PBEsol predicts that ordered Cd0.5Hg0.5S (space group P-4m2) has a bulk modulus of 61 GPa.

PBEsol gives Ag5PS4I2 (space group Amm2) (+2% biaxial strain parallel to (001)) an energy relative to the unstrained cell of 2.947 meV/atom and a mean in-plane stress, positive in tension of 1.031 GPa.

PBEsol gives MgZnO2 (space group C2/m) (-1.2% uniaxial strain along [100]) a calculated band gap of 2.19 eV. In the lab, Mg0.5Zn0.5O (alloy) shows a band gap of 4.5 eV (film).

vdW-DF2 predicts that ordered W0.5Mo0.5O3 (space group Amm2) (pressurized to 6 GPa) has a mean electron effective mass of 0.42 electron masses.

r2SCAN+rVV10 predicts that ordered Cd0.5Hg0.5S0.5Se0.5 (space group Pmm2) has a bulk modulus of 58 GPa.

LDA gives ordered SnS1.75Se0.25 (space group R3m) (-2.4% biaxial strain parallel to (10-10), zero out-of-plane strain) a mean electron effective mass of 0.34 electron masses.

PBE gives ordered Sr0.5Ca0.5CuSe2 (space group P4/mmm) (-1.5% biaxial strain parallel to (100)) a volume of 23.9 Å³ per atom.

r2SCAN gives Si2GeO6 (space group C222) (pressurized to 5 GPa) a calculated band gap of 5.52 eV.

PBE predicts that SnPTe3 (space group P21/c) has a formation energy of -0.03 eV per atom.

r2SCAN gives Ag7Cd (space group Cmmm) (+2% biaxial strain parallel to (010)) a calculated band gap of 0.00 eV.

HSE06 predicts that Ge2Si3 (space group Cm) has a calculated smallest direct gap of 1.513 eV.

PBE+rVV10L gives ordered Hf1.5Zr0.5N (space group Amm2) (-3% biaxial strain parallel to (001)) a density of states within about 0.2 eV of the Fermi level of 0.440 states/eV per atom.

PBEsol predicts that Mn2Sb2O5 (space group P-3m1) (remark: doubtful) has a density of states within about 0.2 eV of the Fermi level of 0.127 states/eV per atom and a spin polarisation near the Fermi level of 71.11 %.

rev-vdW-DF2 predicts that PbSiGe2 (space group Pmm2) (under uniaxial strain of +3% in the [100] direction) (remark: doubtful) has a density of states within about 0.2 eV of the Fermi level of 0.112 states/eV per atom.

r2SCAN predicts that WTiO4 (space group Cmmm) has a density of states within about 0.2 eV of the Fermi level of 0.619 states/eV per atom.

PET-OMAD-S (machine-learned potential) predicts that La2PtZnGe2 (space group P-6m2) has a formation energy of -0.94 eV per atom.

PBEsol gives Cd5HgTe6 (space group P3m1) a lowest optical phonon at the zone centre (negative if imaginary) of 16.54 cm⁻¹.

mBJ predicts that Ti3VO8 (space group Cm) (-3% biaxial strain parallel to (001)) has a largest spin moment on one atom of 0.890 μB.

PBE predicts that cubic perovskite CaHfO3 has a volume of 13.6 Å³ per atom.

HSE06@PBE gives Na2SrSnO4 (space group P-6m2) a calculated band gap of 1.70 eV.

r2SCAN predicts that Sr3In3Si2TaO14 (space group P321) (remark: without LO-TO splitting) has a highest zone-center phonon frequency of 966 cm⁻¹.

PBEsol predicts that TaSi3C2Ge2 (space group P3m1) has a volume of 15.5 Å³ per atom.

PBEsol predicts that β-Ge3N4 (space group P63/m) (-0.75% uniaxial strain along [1-100]) has an energy relative to the unstrained cell of 0.477 meV/atom and a uniaxial stress, positive in tension of -1.544 GPa.

PBE+D3(BJ) gives rocksalt RbH a volume of 26.1 Å³ per atom. As measured, RbH (Fm-3m) has a volume of 27.50 Å³/atom (diffraction).